1. orthorhombic MgSiN₂ [Pna2₁], ε = +1.6% along [001], all other strain components zero: HSE06 hybrid DFT theoretical band gap 5.45 eV; vs experimental value: unstrained MgSiN2 (wurtzite-type superstructure, orthorhombic, Pna21): band gap = 5.6 eV (powder, X-ray absorption and emission spectroscopy)
2. Pb₂Hg₂Se₃Te [P3m1]: HSE06 hybrid DFT theoretical band gap 0.44 eV
3. CsK₂AsO₄ [I-42m], -0.5% strain applied along the [110] axis: HSE06 hybrid DFT theoretical band gap 5.21 eV
4. intermetallic TaPd₇ [C2/m]: PBEsol+DMFT theoretical band gap 0.00 eV
5. Al10N8AsP [C222]: TPSS theoretical band gap 0.00 eV
6. Mg₂BO₃F [R-3c]: B3LYP theoretical band gap 6.44 eV
7. CaTiH₅ (calcium titanium hydride) [Imma]: vdW-DF2 theoretical band gap 0.00 eV
8. CS₂ [P4₂/mnm], P = 0.5 GPa: TM theoretical band gap 2.78 eV